Simulation summary

compound; symmetry; method; remark; result; experiment
GaB2Al3As6; No. 157; SevenNet-0 (machine-learned potential); -; "G_VRH 31.58 GPa; VRH-averaged elastic modulus E 82.90 GPa; ω_max(Γ) of the simulation cell 558.7 cm-1; energy of mixing ΔE_mix (reference states: GaAlAs2 and BAlAs2, both in space group P3m1) 6.698 meV atom⁻¹"; -
zinc-blende HgTe; -; GGA-PBEsol; doubtful; "G_VRH 11.46 GPa; VRH-averaged elastic modulus E 31.53 GPa; c11 50.21 GPa; c12 38.05 GPa; c44 17.50 GPa; ν (Hill average) 0.375"; shear modulus = 14.7 GPa, Young's modulus = 39.4 GPa (290 K, Hill average from single-crystal stiffnesses), C11 = 54.8 GPa (zincblende, 290 K), C12 = 36.76 GPa (single crystal, 290 K, ultrasonic), C44 = 21.16 GPa (single crystal, 290 K, ultrasonic), Poisson's ratio = 0.35 (290 K, Hill average from single-crystal stiffnesses)